compound  symmetry  theory  V/N [Å^3/atom]  measured
CsW2O2F9  P2/c  DFT-r2SCAN  16.8  -
LaFe₆Sn₆  P6/mmm, #191  DFT-r2SCAN  18.3  -
CoFeAm₂O₆  P2₁/c, #14  r2SCAN+U  11.2  -
Zr2AgAu  Pmma  DFT-r2SCAN  19.9  -
Ni₂Rh₃Pt₃  Pmmm, #47  DFT-r2SCAN  13.7  -
NaPu₂F₉  Cc, #9  r2SCAN+U  13.8  -
LuScIn  P63/mmc  DFT-r2SCAN  24.4  -
C₅H₅CuIN₃O₂  P2₁/c, #14  r2SCAN+rVV10  11.9  volume 12.17 Å³/atom (298 K, diffraction)
La₃Mn₂N₆  I4/mmm, #139  DFT-r2SCAN  13.7  -
CuMnSnS₄  Imma, #74  DFT-r2SCAN  19.3  -
Sr₂InTcO₆  P2₁/c, #14  DFT-r2SCAN  13.1  -
CaLa5S8  I-4  DFT-r2SCAN  23.8  -
ScPd9Ga2  P4/mmm  DFT-r2SCAN  15.0  -
ZnO  I4/m, #87  DFT-r2SCAN  14.0  ZnO (P63mc): volume 11.90 Å³/atom (293 K, diffraction)
BaAl₂GeSi  P3m1, #156  DFT-r2SCAN  24.5  -
Cs₄CdF₆  R3̄c, #167  DFT-r2SCAN  23.4  -
BaSr₂CdBr₈  P2/m, #10  r2SCAN+rVV10  36.0  -
CuS₂  R3̄m, #166  DFT-r2SCAN  17.2  CuS2 (P21): volume 15.50 Å³/atom (293 K, diffraction)
PbSCl  C2/m  r2SCAN+rVV10  27.7  -
Ra₂LuAsO₆  Fm3̄m, #225  DFT-r2SCAN  14.0  -
SrCd3(CO3)4  R32  DFT-r2SCAN  12.4  -
K₃Al₂Bi₃  Cmcm, #63  r2SCAN+rVV10  35.8  -
BaOs2O6  P-31m  DFT-r2SCAN  15.2  -
AcGaZrO₅  C2/c, #15  DFT-r2SCAN  14.5  -